DFT results

Al2TaNbO8 (Cm), +1.2% biaxial strain in the (010) plane / DFT (PBE) / a: 12.41 Å / unit-cell edge length b: 3.775 Å / unit-cell parameter c: 6.604 Å / volumetric mass density: 5.136 g/cc / average nearest-neighbor distance: 1.881 Å / d_min(O–first shell): 1.792 Å
B8 FeO (P63/mmc), +3% uniaxial strain along [11-20] / DFT (LDA) / average DOS within approximately ±0.2 eV of the Fermi level: 0.886 states/eV per atom / mean Fermi velocity ⟨vF⟩: 1.839 10⁵ m/s / maximum local spin moment: 3.211 μB; vs experiment: FeO (Fm-3m): ordered moment = 4.03 μB (for Fe, for the composition Fe₀.₉₉O, at 8 K, by neutron diffraction, on a powder)